| formula | symmetry | case | experimental value | theory | remark | result |
|---|---|---|---|---|---|---|
| orthorhombic ZrSi (zirconium silicide) | Cmmm, No. 65 | - | ZrSi (phase not stated): band gap = 0 eV (metallic, no gap) | WC | - | calculated band gap 0.00 eV |
| tetragonal PbTiO3 | - | - | a = 3.896, c = 4.136 Å (tetragonal perovskite type), density = 7.9 g/cm³ (single crystal) | PBEsol | - | lattice constant a 3.876 Å; lattice constant c 4.187 Å; density 8.001 g/cm³; mean distance to the nearest neighbour 1.999 Å; shortest distance from Pb to another atom 2.509 Å |
| orthorhombic GaAl2P3 (gallium aluminum phosphide) | Imm2, No. 44 | - | - | GFN1-xTB (tight binding) | - | volume 21.8 Å³ per atom |
| cubic Mn3GaN (manganese gallium nitride) | Pm-3m, No. 221 | spin-polarized, FM | - | PBEsol | - | net moment 0.59 μB per atom |
| rhombohedral NaSbO3 | R3c, No. 161 | - | NaSbO3 (R-3): volume = 12.92 Å³/atom (diffraction) | MACE-MPA-0+D3(BJ) (machine-learned potential) | - | volume 11.6 Å³ per atom |
| MoS2 (molybdenum sulfide) | - | two-dimensional structure, in the TaS2 lattice | - | PBEsol | - | density of states within about 0.2 eV of the Fermi level 0.399 states/eV per atom |
| monoclinic IrPtGeSi | Pm, No. 6 | - | - | PET-OMat-S (machine-learned potential) | - | volume 15.6 Å³ per atom |
| cubic ordered Si0.125Ge0.875 | P-43m, No. 215 | ε_biax = -0.5% in the (001) plane | - | B3PW91 | - | calculated band gap 1.07 eV |
| trigonal intermetallic Ag2Co7Sn2Bi | P3m1, No. 156 | - | - | PBE | - | density 10.19 g/cm³; mean distance to the nearest neighbour 2.576 Å; lattice constant a 4.337 Å; lattice constant c 10.75 Å; mean distance from the Co site to its 14 nearest neighbours 2.840 Å |
| HfZr2TiSe8 | I-42m | - | - | PBE | - | calculated band gap 0.28 eV |
| GaS (gallium sulfide) | - | two-dimensional structure | - | PBE | - | ionization potential 6.27 eV |
| Co3O4 | Fd-3m | at 3 GPa | - | PBEsol | - | net moment 0.00 μB per atom |
| CdZn2O3 | Imm2 | +1.5% biaxial strain in the (001) plane | - | PET-MAD-S 1.6 (machine-learned potential) | - | lowest optical phonon at the zone centre (negative if imaginary) 85.67 cm⁻¹ |
| ScCuOTe | Pmm2 | +2% biaxial strain in the (001) plane | - | SevenNet-l3i5 (machine-learned potential) | - | energy relative to the unstrained cell 7.595 meV/atom; mean in-plane stress, positive in tension 3.216 GPa |
| SnBrI | - | sheet | - | HSEsol | - | calculated smallest direct gap 3.290 eV |
| rhombohedral Sn3Ge4Se4Te3 | R3m, No. 160 | ε_biax = +2.4% in the (0001) plane | - | PBEsol | - | strain normal to the (0001) plane -2.553 % |
| KGaSe2 | I-42d | +2.4% biaxial strain in the (001) plane | - | PBEsol | - | volume 28.7 Å³ per atom |
| monoclinic ordered PdGe0.25Si0.75 | Pm, No. 6 | ε_biax = -3% in the (010) plane | - | SevenNet-l3i5 (machine-learned potential) | - | volume 15.3 Å³ per atom |
| trigonal ordered Si0.5Ge0.25Sn0.25 | P3m1, No. 156 | 2 GPa | - | LDA+SOC | - | volume 22.8 Å³ per atom |
| cubic intermetallic ScAg2Mg | Fm-3m, No. 225 | ε_biax = -3.6% in the (110) plane, all other strains zero | - | WC | - | density of states within about 0.2 eV of the Fermi level 0.623 states/eV per atom; mean Fermi velocity 5.318 10⁵ m/s |
| rhombohedral AgInS2 (silver indium sulfide) | R-3m, No. 166 | - | volume = 19.76 Å³/atom (diffraction) | PBEsol | - | volume 19.2 Å³ per atom |
| rhombohedral ordered Ta0.25Nb0.75Co2 | R3m, No. 160 | ε_biax = -2% in the (0001) plane | - | PBE | - | strain normal to the (0001) plane 1.471 % |
| orthorhombic ordered Ca0.5Ba0.5HfO3 | Amm2, No. 38 | - | - | PBE | doubtful: it includes the strain energy of another functional's geometry | energy of formation -3.28 eV per atom |
| monoclinic ordered GeS0.5Te0.5 | Cm, No. 8 | ε_biax = -1% in the (100) plane | - | PBEsol | - | longest distance from Ge to its first shell of neighbours 3.107 Å; strain normal to the (100) plane 1.034 % |
| orthorhombic intermetallic RuCoNi2Al4 | Pmmm, No. 47 | - | - | PBE | doubtful: it includes the strain energy of another functional's geometry | energy of formation -0.62 eV per atom |
| Sc2InN3 | Immm | - | - | r2SCAN | - | calculated smallest direct gap 2.083 eV |
| monoclinic HfPtSe4 (hafnium platinum selenide) | C2/m, No. 12 | ε_biax = +2% in the (100) plane | - | r2SCAN+rVV10 | - | volume 24.4 Å³ per atom |
| monoclinic Ba2SrTi3O9 (barium strontium titanium oxide) | Cm, No. 8 | ε_biax = +2.25% in the (001) plane | - | rigid-ion Morse (force field) | doubtful | energy relative to the unstrained cell 8.207 meV/atom; mean in-plane stress, positive in tension 4.476 GPa |
| 3R-MoSe2 | - | ε_biax = +1.5% in the (0001) plane | - | PBE+D3(BJ) | - | strain normal to the (0001) plane -0.918 % |
| hexagonal AsVSe4 | P-6m2, No. 187 | - | - | PBE+D3(BJ) | - | density of states within about 0.2 eV of the Fermi level 0.340 states/eV per atom; spin polarisation near the Fermi level -23.94 %; largest spin moment on one atom 0.910 μB |
| ordered InSe0.5S0.5 | - | two-dimensional structure | - | PBE+D4 | - | hole mass (harmonic mean over directions) 4.913 m_e |
| trigonal Ga2S2Se | P-3m1, No. 164 | 2 GPa | - | PBE+D3(BJ) | - | lattice constant a 3.651 Å; lattice constant c 9.369 Å; density 4.339 g/cm³; longest distance from Ga to its first shell of neighbours 2.346 Å; change in volume -4.593 % |